monoclinic Ga₆NPAs₄ (Pm) by PBEsol -> E_form -0.26 eV/atom
triclinic C₁₄H₁₆N₂O₆ (P1̄), at 8 GPa by SCAN+rVV10 -> average volume per atom 6.7 Å^3/atom; vs experiment: C14H16N2O6 (P-1) at ambient pressure: volume 9.51 Å³/atom (298 K, diffraction)
trigonal V₆TeSe (P3), at 12 GPa by HSE06 -> N(E) within ~0.4 eV of EF 0.409 states/eV per atom
orthorhombic intermetallic Mo₃Au₅ (Cmmm) by PET-OMat-S (machine-learned potential) -> E_form 0.28 eV/atom